Compound  Symmetry  Case  Method  Remark  Result  expt.
GaAl2N3  Imm2  (010) surface, d_slab = 9.4 Å  DFT-PBEsol  -  surface energy 2.43 J/m²  -
ordered Ga0.2Al0.8As0.2Sb0.8  P1  (010) surface, d_slab = 6.5 Å  DFT-PBE  -  surface energy 0.57 J/m²  -
Sn3SiGe8  P31m  -  DFT-PBEsol  -  density of states within about 0.4 eV of the Fermi level 0.135 states/eV per atom; energy of mixing from SnGe3 and SnSi3 in the P3m1 structure 5.039 meV/atom  -
Au2CdHfSn2  R3m  (11-20) surface, d_slab = 6.9 Å  revPBE  -  density of states within about 0.2 eV of the Fermi level 0.640 states/eV per atom  -
antifluorite Ir2P  -  (111) surface, d_slab = 6.5 Å  r²SCAN+rVV10  -  density of states within about 0.2 eV of the Fermi level 0.484 states/eV per atom  -
AlBNP  P3m1  (11-20) surface, d_slab = 6.3 Å  DFT-PBE  -  electron affinity 3.39 eV  -
RbBr  Immm  Sr substituting for Rb, under +3% of biaxial strain in the (110) plane, 25% Sr  DFT-PBEsol  -  computed widest gap near the Fermi level 3.645 eV; computed gap between filled and empty levels 0.000 eV  undoped RbBr (Fm-3m): optical gap 6.6 eV (lowest absorption peak)
As2Se3  P21/c  freestanding sheet, 1 ML  SevenNet-0+D3(BJ) (machine-learned potential)  doubtful: it relaxed to a cell whose proportions differ from the given one's by over 8%  cleavage energy 0.43 J/m²  -
B20 NiSi  -  -  DFT-PBE  doubtful: the average over energy may be far from the value at the Fermi level itself, and can even change the other way  density of states within about 0.4 eV of the Fermi level 0.380 states/eV per atom  -
Ga3PAs2  P63mc  (10-10) surface, d_slab = 6.8 Å  r²SCAN+D3(BJ)  doubtful: it includes the strain energy of another functional's geometry  surface energy 0.79 J/m²  -
TiPdSi  F-43m  (110) surface, d_slab = 4.1 Å  DFT-PBEsol  -  electron affinity 4.12 eV  -
GeSiCSn  P3m1  -  DFT-PBEsol  doubtful: it includes the strain energy of another functional's geometry  formation energy 0.41 eV per atom  -